Computed values

When Li₂WO₃(TeO₃) (P2₁/c, monoclinic) (on the r2SCAN structure) is calculated with r²SCAN with its own U and V, the theoretical VBM–CBM gap is 4.36 eV.

We ran LAK on thallium selenoiodide (P4/mnc, tetragonal) and found that its a is 9.611 Å and its lattice constant c is 10.096 Å. Experimentally, it has a = 9.178, c = 9.675 Å (diffraction).